Computed values

| Formula | Symmetry | System | Method | Result | measured |
|---|---|---|---|---|---|
| Na3LaSb2 | Pmn21 | - | r²SCAN+rVV10 | magnetic moment 0.0 μB per atom | - |
| Ba2Pt2Zn | I4/mmm | - | r2SCAN | magnetic moment 0.0 μB per atom | - |
| TaNbN | Pca21 | - | PBEsol | density ρ 12.13 g cm⁻³; density of states at the Fermi level 0.42 per eV per atom | - |
| Rb2AgTaS4 | Fddd | - | HSE06 | calculated band gap E_g 3.5 eV | - |
| Ni2Fe2O5 | C2/m | - | r²SCAN+U | magnetic moment 0.0 μB per atom | - |
| TlGa4AsP4 | R3m | - | HSE06 | calculated direct band gap 0.59 eV | - |
| FeBr2 (iron(II) bromide) | C2/m | - | r²SCAN+U | largest local moment 3.65 μ_B; magnetization 0.00 T; energy of the lowest non-ferromagnetic order relative to the ferromagnetic state -1 meV per magnetic atom | FeBr2 (P-3m1): saturation moment per atom = 1.416 μB (in a saturating field, 4.2 K, magnetization above the metamagnetic transition at 3.15 T); FeBr2 (hexagonal, P-3m1): ordered moment = 4.4 μB (for Fe, neutron diffraction) |
| K2OsO2Br4 | I4/mmm | - | PBE | volume 29 Å^3/atom | - |
| Zn2FeO3 | P21 | - | r²SCAN+U | density ρ 5.39 g cm⁻³; ΔE vs. competing phases 28 meV atom⁻¹ | - |
| Ba4(Se2)(HF2)2F4 | P-1 | - | derived from G₀W₀@HSE06 | G0W0 correction to the HSE06 band gap 1.48 eV | - |
| NaAlH4 (sodium alanate) | I-4 | - | PBE | volume 24 Å^3/atom | NaAlH4 (I41/a): volume = 11.92 Å³/atom (diffraction) |
| HfTi2N3Cl3 | P2/c | temperature: 300 | Boltzmann equation in r²SCAN+rVV10 | r2SCAN BTE lattice thermal conductivity at 300 K, averaged over x, y and z 6.61 W/m-K; smallest principal value of the lattice thermal conductivity tensor at 300 K from the Boltzmann transport equation with r²SCAN 1.12 W/m-K; ratio of κ_L in the most conductive direction to that in the least conductive at 300 K (Boltzmann transport, r²SCAN) 9.53; mean relative phonon linewidth at 300 K (BTE, r2SCAN) 2.0 %; relative coherence contribution to the lattice thermal conductivity at 300 K (BTE, r2SCAN) 4 % | - |